Calculated properties

[r²SCAN] InGaAlN3 [Cm] (remark: doubtful): directionally averaged hole effective mass (harmonic mean) = 0.465 m_0
[optB88-vdW] LuZnAlC2 [P-4m2]: directionally averaged hole effective mass (harmonic mean) = 0.567 m_0
[rev-vdW-DF2] H2SeO3 [P1] (remark: doubtful): directionally averaged hole effective mass (harmonic mean) = 2.927 m_0
[GGA-PBE] ZrTiO4 [P2/c], -1% biaxial strain in the (010) plane (remark: doubtful): directionally averaged hole effective mass (harmonic mean) = 1.694 m_0
[GGA-PBEsol] Ga5P2As3 [R3m], -1.5% biaxial strain in the (0001) plane: directionally averaged hole effective mass (harmonic mean) = 0.146 m_0, strain energy Es = 5.770 meV/atom, ⟨σ∥⟩ (tension positive) = -2.780 GPa
[r²SCAN] GeSiC2 [R3m]: directionally averaged hole effective mass (harmonic mean) = 0.407 m_0
[rev-vdW-DF2] WMo3S4Te4 [Pm], -3% biaxial strain in the (001) plane: directionally averaged hole effective mass (harmonic mean) = 2.750 m_0, strain energy Es = 26.48 meV/atom, ⟨σ∥⟩ (tension positive) = -6.689 GPa
[PBE+D4] AlB3N4 [Imm2], at 6 GPa (remark: doubtful): directionally averaged hole effective mass (harmonic mean) = 1.132 m_0
[PBE+D3] Zn4Te2SSe [Amm2]: directionally averaged hole effective mass (harmonic mean) = 0.209 m_0
[GGA-PBEsol] β-Ca3Al2N4: directionally averaged hole effective mass (harmonic mean) = 0.778 m_0
[GGA-PBEsol] Ca2Ta2O7 [Fd-3m], +0.75% biaxial strain in the (111) plane: directionally averaged hole effective mass (harmonic mean) = 1.587 m_0, strain energy Es = 1.321 meV/atom, ⟨σ∥⟩ (tension positive) = 2.516 GPa
[GGA-PBE] BaCaTi2O6 [P4mm], +1% uniaxial strain along [110] (remark: doubtful): directionally averaged hole effective mass (harmonic mean) = 1.661 m_0
[GGA-PBE] Pb4SSe2Te [C2/m], +2% uniaxial strain along [010], other dimensions held: directionally averaged hole effective mass (harmonic mean) = 0.125 m_0, strain energy Es = 2.977 meV/atom, uniaxial tensile stress (negative in compression) = 1.522 GPa
[PBE+D3(BJ)] BeCd4Zn3Te8 [Pm]: directionally averaged hole effective mass (harmonic mean) = 0.266 m_0
[r2SCAN+rVV10] MgZn5Se3Te3 [P3m1]: directionally averaged hole effective mass (harmonic mean) = 0.325 m_0
[GGA-PBE] InAlN2 [Cm], +2.4% uniaxial strain along [010]: directionally averaged hole effective mass (harmonic mean) = 0.408 m_0, strain energy Es = 4.740 meV/atom, uniaxial tensile stress (negative in compression) = 4.851 GPa
[SCAN] MgCd3S2Se2 [P3m1]: directionally averaged hole effective mass (harmonic mean) = 0.422 m_0
[PBE+D3(BJ)] Ge5SiN8 [I-4], +1% biaxial strain in the (001) plane (remark: doubtful): directionally averaged hole effective mass (harmonic mean) = 1.481 m_0
[LDA] YInAlN3 [P3m1]: directionally averaged hole effective mass (harmonic mean) = 0.681 m_0
[GFN1-xTB (tight binding)] AlB5P6 [Cm], +1.6% uniaxial strain along [100], other dimensions held: directionally averaged hole effective mass (harmonic mean) = 0.221 m_0, strain energy Es = 2.786 meV/atom, uniaxial tensile stress (negative in compression) = 4.089 GPa
[GGA-PBE] MgZn4SeTe4 [Imm2], -1.2% uniaxial strain along [001]: directionally averaged hole effective mass (harmonic mean) = 0.233 m_0, strain energy Es = 0.473 meV/atom, uniaxial tensile stress (negative in compression) = -0.427 GPa
[GGA-PBE] ferroelectric LiNbO3 [R3c]: directionally averaged hole effective mass (harmonic mean) = 2.049 m_0, GH = 55.19 GPa, modulus of elasticity (Hill average) = 140.5 GPa, C11 = 182.7 GPa, C12 = 57.78 GPa, C13 = 58.72 GPa; vs expt.: shear modulus 68 GPa, Young's modulus 170 GPa, C11 200 GPa (trigonal, single crystal, 298 K, adiabatic), C12 54.89 GPa (296 K, ultrasonic velocities), C13 74.9 GPa (single crystal, congruent composition)
[GGA-PBEsol] Te2P2O9 [Cc], +0.5% uniaxial strain along [100]: directionally averaged hole effective mass (harmonic mean) = 2.429 m_0, strain energy Es = 0.091 meV/atom, uniaxial tensile stress (negative in compression) = 0.578 GPa
[r²SCAN] geikielite (MgTiO3) [R-3] (remark: doubtful): directionally averaged hole effective mass (harmonic mean) = 2.285 m_0